Zr₃Ge₃N₈ (R3, rhombohedral) by r²SCAN → mean electronic relative permittivity 6.652, long-wavelength refractive index (mean over directions) 2.579
antifluorite Rb2Se (Fm-3m), +2.4% biaxial strain in the (110) plane, other dimensions held by PBE+D3(BJ) → energy relative to the unstrained cell 5.125 meV/atom, mean in-plane stress, positive in tension 0.754 GPa
VCuI₂F (C2/m, monoclinic), at 3 GPa by SevenNet-l3i5 (machine-learned potential) → volume 22 Å³ per atom
LaScAl₂O₆ (lanthanum scandium aluminum oxide) (P4/mmm, tetragonal), at 5 GPa by GGA-PBE → volume 10 Å³ per atom
W₃ReS₆Se₂ (P3m1, trigonal) by TPSS (remark: doubtful: it includes the strain energy of another functional's geometry) → formation energy -0.6 eV per atom
CdMn2Te3 (P3m1), +1% uniaxial strain along [0001] by HSE → largest spin moment on one atom 4.431 μB
Hf2Ge (I4/mcm), -2% biaxial strain in the (001) plane by GGA-PBE → strain normal to the (001) plane 1.230 %
YAl₇N₈ (yttrium aluminum nitride) (Cmmm, orthorhombic) by SevenNet-0 (machine-learned potential) → lowest optical phonon at the zone centre (negative if imaginary) 119.5 cm⁻¹
In3Ga3WO12 (R3), -1% biaxial strain in the (0001) plane by r2SCAN+rVV10 → volume 11 Å³ per atom
PbSnCl4, sheet, +1% uniaxial strain along a shortest lattice vector by r²SCAN → ionization potential 7.0 eV
CsCl-type RbCl, -2.4% biaxial strain in the (110) plane by GW (G₀W₀@PBEsol) → calculated band gap 7.7 eV [measured: unstrained RbCl (NaCl type, Fm-3m): band gap = 8.2 eV]
lonsdaleite Ge, -0.8% biaxial strain in the (10-10) plane by GFN1-xTB (tight binding) (remark: without LO-TO splitting) → highest zone-center phonon frequency 235 cm⁻¹ [measured: unstrained Ge (4-layer polytype, P63/mmc): highest zone-centre phonon = 299 cm⁻¹ (powder, Raman)]
Mn-Fe-Ni compound MnFe₂Ni₉ (P4/mmm, tetragonal), +0.5% biaxial strain in the (001) plane by WC → net magnetic moment 1.2 μB per atom
rock-salt HfN, +3% biaxial strain in the (001) plane by GGA-PBE → density of states within about 0.2 eV of the Fermi level 0.323 states/eV per atom, mean Fermi velocity 10.22 10⁵ m/s, energy relative to the unstrained cell 36.92 meV/atom, mean in-plane stress, positive in tension 15.75 GPa
Zn₄ZrP₂Sb₂ (P4/mmm, tetragonal) by GGA-PBEsol → density 5.742 g/cm³, mean distance to the nearest neighbour 2.507 Å, lattice constant a 4.046 Å, lattice constant c 11.62 Å, mean distance from the Sb site to its first shell of neighbours 2.805 Å
TiVGe₄ (titanium vanadium germanide) (F222, orthorhombic) by GGA-PBE → longest distance from Ti to its first shell of neighbours 2.872 Å
CuGaO₂ (copper gallium oxide) (R3m, rhombohedral) by SevenNet-0 (machine-learned potential) → volume 12 Å³ per atom [measured: CuGaO2 (R-3m): volume = 11.32 Å³/atom (diffraction)]
Pb2ZrNbO6 (P4mm) by GGA-PBE → density of states within about 0.2 eV of the Fermi level 0.276 states/eV per atom
BaMg2 (P63/mmc) by MACE-MPA-0 (machine-learned potential) (remark: without LO-TO splitting) → highest zone-center phonon frequency 203 cm⁻¹
WTe₂ (tungsten telluride) (R3m, rhombohedral) by optB88-vdW → shear modulus (Hill average) 24.11 GPa, Young's modulus (Hill average) 59.36 GPa, elastic constant C11 123.7 GPa, elastic constant C12 28.75 GPa, elastic constant C13 12.48 GPa [measured: WTe2 (Pmn21): Young's modulus = 149.1 GPa (monolayer)]
Hf₂N₂O (Cm, monoclinic) by PBE0@PBE → calculated smallest direct gap 3.978 eV
Hg₂AsI (R3m, rhombohedral) by vdW-DF-C09 → density of states within about 0.2 eV of the Fermi level 0.042 states/eV per atom, shear modulus (Hill average) 5.97 GPa, Young's modulus (Hill average) 16.94 GPa, elastic constant C33 37.60 GPa, elastic constant C44 0.90 GPa
wurtzite BP (P6₃mc, hexagonal) by PET-OMAD-S (machine-learned potential) → volume 12 Å³ per atom [measured: BP (F-43m): volume = 11.77 Å³/atom (diffraction)]
Al2B3N5 (C2) by GGA-PBEsol → mean electron effective mass 0.40 electron masses